First-principles data

* HfZr₂N₄ [R3̄m, No. 166]: r²SCAN, of the electrons alone, at long wavelengths n_max − n_min 0.269, index of refraction 3.055
* Sn2SeI2 [R-3m]: rev-vdW-DF2 average volume per atom 35.0 Å³ per atom
* Ta3NbC4 [R-3m]: DFT-r2SCAN E_f -0.68 eV/atom
* MoTcP2 [P-6m2], compare: mixture: BEEF-vdW against the same mixture ΔE vs. competing-phase mixture (BEEF-vdW) 41 meV/atom
* Mo₃P₂S₂ [R3m, No. 160]: DFT-r2SCAN electrical resistivity at 300 K 30.5 uOhm cm
* Na₃Li₂Ge₂S₅ [P1̄, No. 2]: DFT-r2SCAN mass density 2.54 g/cm^3, signed distance to the hull of all other phases (positive above) 11 meV/atom, E_coh per atom 3.51 eV/atom
* TaNbB₄ [P6/mmm, No. 191]: DFT-r2SCAN magnetic moment per atom 0.00 Bohr magnetons per atom
* magnesium thioaluminate [C2/m, No. 12]: r²SCAN+rVV10 computed band gap E_g 3.10 eV [measured: MgAl2S4 (Pnma): optical gap 4.33 eV (at 13 K, by optical absorption, on a single crystal)]
* Mg₂ZnTeO₆ [P1, No. 1]: a calculation of effective masses (r²SCAN on PBE0's structure, without spin-orbit coupling) mean hole effective mass m_h* 4.29 m0, m_h* along the lightest direction 2.56 m0, maximum eigenvalue of the hole effective-mass tensor 6.88 m0, density of states effective mass of holes m_dh 8.22 m0, energy separation between the highest and second-highest valence bands at the VBM k-point 0.22 eV, smallest energy separation to the next band among states near the valence band maximum 0.06 eV
* MgAl₂GeAs₄ [I4̄2m, No. 121]: r²SCAN+rVV10 E_f -0.47 eV/atom
* LiCaCd [Imma, No. 74]: DFT-PBEsol mass density 3.65 g/cm^3, DOS at the Fermi level 0.66 per eV per atom
* tellurite (tellurium dioxide): DFT-HSE06 computed minimum direct band gap 3.61 eV, computed E_g^SOC 3.53 eV, mass density 5.32 g/cm^3, signed distance to the hull of all other phases (positive above) -71 meV/atom [measured: optical gap 3.7 eV (optical absorption), density 5.7514 g/cm³ (tellurite, orthorhombic, X-ray)]
* SrAuSF [Cmme, No. 67]: r²SCAN+rVV10 mass density 7.22 g/cm^3, signed distance to the hull of all other phases (positive above) -25 meV/atom, E_coh per atom 4.71 eV/atom
* Sc2Cr2Se3S3 [R3]: r²SCAN+rVV10 highest magnetic moment on any atom 2.85 Bohr magnetons, magnetization 0.34 T, energy change from FM to the most stable non-FM ordering 10 meV per magnetic atom
* LuAP [P6₃/mmc, No. 194]: DFT-r2SCAN magnetic moment per atom 0.00 Bohr magnetons per atom
* MgPdSe [F-43m]: DFT-r2SCAN mass density 6.09 g/cm^3, signed distance to the hull of all other phases (positive above) 269 meV/atom, E_coh per atom 3.50 eV/atom, DOS at the Fermi level 0.09 per eV per atom
* Ba2TiSiO6 [Cm]: r²SCAN+rVV10 mass density 4.44 g/cm^3, E_coh per atom 6.42 eV/atom
* LiIr [P6̄m2, No. 187]: r²SCAN with spin-orbit coupling r2SCAN average energy separation of spin-split bands at the Fermi level 43 meV
* PbHgSeCl₂ [Cmcm, No. 63]: DFT-r2SCAN computed band gap E_g 1.82 eV
* BeInN [P4/nmm, No. 129]: r²SCAN+rVV10 average volume per atom 13.2 Å³ per atom
* TaBr₂F₂ [Cmmm, No. 65]: r²SCAN+rVV10 highest magnetic moment on any atom 0.16 Bohr magnetons, magnetization 0.00 T, energy change from FM to the most stable non-FM ordering -30 meV per magnetic atom
* KBaInAs₂ [Ima2, No. 46]: DFT-HSE06 computed band gap E_g 1.80 eV
* Li₅BiO₅ [P1̄, No. 2]: DD-r²SCANH with spin-orbit coupling computed band gap E_g 4.55 eV
* BaTi₃Bi₄ [Fmmm, No. 69]: DFT-r2SCAN current spin polarization P (majority minus minority) 0.0 %, lowest plasma frequency ω_p along any direction 0.47 eV, intraband plasma frequency maximised over crystal directions 2.77 eV, ρλ figure of merit 37.9 10⁻¹⁶ Ω m², ρλ along the best axis 25.4 10⁻¹⁶ Ω m², resistivity × electron MFP, worst axis 864.7 10⁻¹⁶ Ω m²